When tetragonal CaMgLa2Ga8 in No. 115 (1 + 1 superlattice) is calculated with DFT-PBEsol, the volume is 20.3 Å^3/atom. We ran Stillinger-Weber (force field) on monoclinic Hg3S2Se in No. 9 and found that its volume is 26.1 Å^3/atom. We ran PET-MAD-S 1.6 (machine-learned potential) on orthorhombic PbSn2S2Se in No. 36 and found that its volume is 27.8 Å^3/atom. When monoclinic ordered Ba0.5Sr0.5NiSn in No. 11 (2 + 2 superlattice) is calculated with DFT-r2SCAN, the volume is 26.5 Å^3/atom. When hexagonal NbMoB4 in No. 191 (2 + 2 superlattice) is calculated with DFT-PBEsol, the volume is 8.8 Å^3/atom. We ran DFT-r2SCAN on trigonal TiCrMo2C2N2 in No. 156 (1 + 1 superlattice) and found that its volume is 9.7 Å^3/atom. We ran OFR2 on hexagonal Hf4AgHgN2 in No. 187 (1 + 1 superlattice) and found that its volume is 16.0 Å^3/atom. We ran r2SCAN+D3(BJ)-ATM on monoclinic CuAuS2F2 in No. 10 (1 + 1 superlattice) and found that its volume is 17.2 Å^3/atom. We ran PET-OMat-S (machine-learned potential) on trigonal ordered Cs2.5K0.5Sb0.5As0.5 in No. 156 (2 + 2 superlattice) and found that its volume is 52.4 Å^3/atom. When tetragonal IrSnPb in No. 123 (2 + 2 superlattice) is calculated with rSCAN, the volume is 22.9 Å^3/atom. When K2AlInSb2 in P21/m (4 + 4 superlattice) is calculated with DFT-PBEsol, the volume is 33.9 Å^3/atom. When Rb2LaReN4 in I-4 is calculated with SevenNet-0+D3(BJ) (machine-learned potential), the volume is 20.6 Å^3/atom. We ran DFT-HSE06 on rhombohedral ordered Cd0.5Hg0.5Se0.5S0.5 in No. 160 (1 + 1 superlattice) and found that its volume is 22.0 Å^3/atom. We ran DFT-HSE06 on AlB2-type HfB2 in P6/mmm and found that its volume is 9.9 Å^3/atom. Experiment gives it a volume of 9.90 Å³/atom (diffraction). We ran DFT-PBEsol on orthorhombic TaTiIr10 in No. 51 (2 + 2 superlattice) and found that its volume is 14.3 Å^3/atom. We ran r2SCAN+SOC on rhombohedral Ti2Al3Pt3 in No. 166 (1 + 1 superlattice) and found that its volume is 15.1 Å^3/atom. When TiNb in Pmmn is calculated with MACE-MPA-0 (machine-learned potential), the volume is 17.7 Å^3/atom. When tetragonal La2CoNiCu2Si4 in No. 99 (1 + 1 superlattice) is calculated with DFT-PBEsol, the volume is 16.1 Å^3/atom. When tetragonal germanium disulphide in No. 122 is calculated with rSCAN, the volume is 24.0 Å^3/atom. Experimentally, GeS2 (I-42d) has a volume of 22.88 Å³/atom (diffraction). We ran SevenNet-l3i5 (machine-learned potential) on 3R-copper aluminum dioxide and found that its volume is 10.2 Å^3/atom. Experimentally, it has a volume of 10.04 Å³/atom (diffraction). When tetragonal HgGeSb2 in No. 122 is calculated with SevenNet-l3i5 (machine-learned potential), the volume is 32.8 Å^3/atom. When orthorhombic TaW3 in No. 71 is calculated with EAM (force field), the volume is 16.3 Å^3/atom. We ran DFT-PBEsol on cubic TaMoMnGe in No. 216 and found that its volume is 14.4 Å^3/atom. We ran GAM on tetragonal Ba2OTe in No. 129 and found that its volume is 34.3 Å^3/atom. As measured, Ba2OTe (P4/nmm) has a volume of 31.49 Å³/atom (200 K, diffraction).